Simulation summary

| Formula | Symmetry | System | Theory | Remark | Result | experimental value |
|---|---|---|---|---|---|---|
| ordered Ge0.75Si0.25O2 | C2/m | [001] axis strained uniaxially by -1% | HSE06@PBE | - | calculated lowest direct band-gap energy E_dir 4.328 eV | - |
| Mn6OsPtN2 | P4/mmm | - | PET-OMat-S (machine-learned potential) | - | E_f -0.28 eV per atom | - |
| Ba6In5N | R-3c | -1.2% (11-20) biaxial strain | PET-OMat-S (machine-learned potential) | - | strain energy 1.476 meV/atom; average in-plane stress (tensile positive) -0.550 GPa | - |
| TaW | Cmmm | - | PBEsol | - | density of electronic states g(E) within roughly 0.4 eV on either side of the Fermi level 0.728 states/eV per atom | - |
| MoReS2Te2 | P-6m2 | - | PBE+D3(BJ) | - | V/N 20.6 Å³/atom | - |
| InSe | - | sheet | PBEsol | - | ionization energy 6.01 eV | - |
| rock-salt BaSe | Fm-3m | at 0.5 GPa | PBEsol | - | calculated bandgap energy 1.81 eV | BaSe (Fm-3m) at ambient pressure: band gap = 3.6 eV |
| ordered Sn1.5Si0.5C | P3m1 | in the Ge3SiC2 lattice | rev-vdW-DF2 | - | nearest-neighbor distance averaged over all atoms 2.084 Å; Sn-site bond distance averaged over the first neighbor shell 2.155 Å | - |
| HfMoSi | F-43m | in the HfCoSi lattice | PBEsol | - | calculated bandgap energy 0.00 eV | - |
| ordered Mg0.75Zn0.25O | Pmmm | +2.25% shear, axes [001] and [100] | PBE+D3(BJ) | - | conduction-band effective mass 0.29 m₀ | - |
| CuCrO3 | Cc | - | PBE+U | - | highest spin magnetic moment among all atomic sites 2.950 Bohr magnetons | - |
| SrCu2As2 | P-3m1 | -1.2% (0001) biaxial strain | CHGNet 0.3.0 (machine-learned potential) | - | strain energy 1.083 meV/atom; average in-plane stress (tensile positive) -0.607 GPa | - |
| Na5NiSO2 | P4/mmm | +2% biaxial (100) strain at constant perpendicular cell length | PBEsol | - | density of electronic states g(E) within roughly 0.2 eV on either side of the Fermi level 0.612 states/eV per atom; spin polarization near the Fermi level -100 %; highest spin magnetic moment among all atomic sites 0.786 Bohr magnetons; strain energy 4.536 meV/atom; average in-plane stress (tensile positive) 1.967 GPa | - |
| ordered Sc0.5In0.5N | C2/m | - | LDA | - | hole effective mass (harmonic mean over directions) 0.523 m₀ | - |
| Pb4SnSe5 | I4/mmm | -2% biaxial strain in the (001) plane | LAK | - | strain energy 10.00 meV/atom; average in-plane stress (tensile positive) -2.703 GPa | - |
| HfZrTi2O8 | Imm2 | - | LAK | doubtful: it includes the strain energy of another functional's geometry | E_f -3.62 eV per atom | - |
| CoPtFe2 | P2/m | - | PBE | - | total magnetic moment per atom 1.86 μ_B/atom | - |
| Hg4SnSe5 | I4/mmm | - | PBEsol | - | mass density 9.314 g/cm3; nearest-neighbor distance averaged over all atoms 2.829 Å; a 4.042 Å; cell parameter along the c axis 28.72 Å; average Hg-site bond length (6 nearest neighbors) 2.866 Å | - |
| ordered Sc0.625Al0.375N | P3m1 | - | PBEsol | - | calculated bandgap energy 1.32 eV | - |
| FeSe (iron selenide) | P6_3/mmc | FM state | PBEsol | - | total magnetic moment per atom 0.89 μ_B/atom | - |
| ordered Na0.25K0.75H | Pmmm | - | PET-OMat-S (machine-learned potential) | - | bulk modulus B 15 GPa | - |
| Hf3S5Se | - | two-dimensional (2D) nanosheet | RPBE | - | ionization energy 6.25 eV | - |
| LiNiP | Pnma | - | r2SCAN | - | density of electronic states g(E) within roughly 0.4 eV on either side of the Fermi level 0.420 states/eV per atom | - |
| GeSi3O8 | Immm | +0.75% biaxial strain in the (001) plane | RPBE+D3 | - | calculated lowest direct band-gap energy E_dir 3.383 eV | - |